Hf1 Pt1 Te4 in C2/m was studied in PBE+D3(BJ), where its electronic density of states near the Fermi level (within about 0.4 eV) equals 0.439 states/eV per atom, its direction-averaged Drude plasma frequency equals 2.704 eV and its direction-averaged ρλ equals 31.77 10⁻¹⁶ Ω m².
Within EAM (force field), a (001) slab of B11 TiCu (17.5 Å film) is found to have a surface energy per unit area of 1.8 J/m2.
In experiments on KYS2 (R-3m), the band gap is 4.01 eV (doped, band edge in photoluminescence excitation). The (11-20) surface of KYS2 in R-3m (8.1 Å film) was studied in GGA-PBEsol, where its calculated band gap equals 2.5 eV.
C substituting for N (next to 4 Nb and 2 Ta) in TaNbN2 in Pmm2 (25% C) was studied in GGA-PBEsol, where its cell parameter a equals 2.855 angstrom, its lattice constant b equals 2.953 angstrom, its length of lattice vector c equals 5.118 angstrom, its mean dopant–neighbour distance over the 6 closest atoms equals 2.219 angstrom and its ΔV_atom/V_atom equals 1.246 %.
Within GGA-PBEsol, a (11-20) slab of Al1 As1 B2 P2 in P3m1 (7.0 Å film) is found to have an ionisation energy of 5.4 eV.
As measured, GaTe (C2/m) has a volume of 29.94 Å³/atom (diffraction). hexagonal GaTe in P63/mmc was studied in PBE+D3(BJ), where its volume equals 30 Å³/atom.
A (010) slab of Al2 Ga1 N4 Y1 in C2/m (4.6 Å film) was studied in r²SCAN, where its surface energy per unit area equals 2.5 J/m2.
Measurements on bulk HfS2 (P-3m1) find a band gap of 1.96 eV. Within HSE, a sheet of CdI2-type HfS2 (1 layer) is found to have a calculated band gap of 2.0 eV.
Within GGA-PBEsol, a (11-20) slab of WC-type NbN (5.9 Å film) is found to have an electronic density of states near the Fermi level (within about 0.2 eV) of 0.621 states/eV per atom.
Within r2SCAN+D3(BJ), a sheet of Ag1 Bi1 Cl1 P1 in R3m (3 layers) is found to have a calculated band gap of 0.0 eV.
In the lab, Pt (Fm-3m) shows a volume of 15.09 Å³/atom (diffraction). Within PW91, Pt in Fm-3m is found to have a volume of 16 Å³/atom.
Sr2Bi2O4BrCl in Amm2 was studied in GGA-PBE, where its static k value equals 19.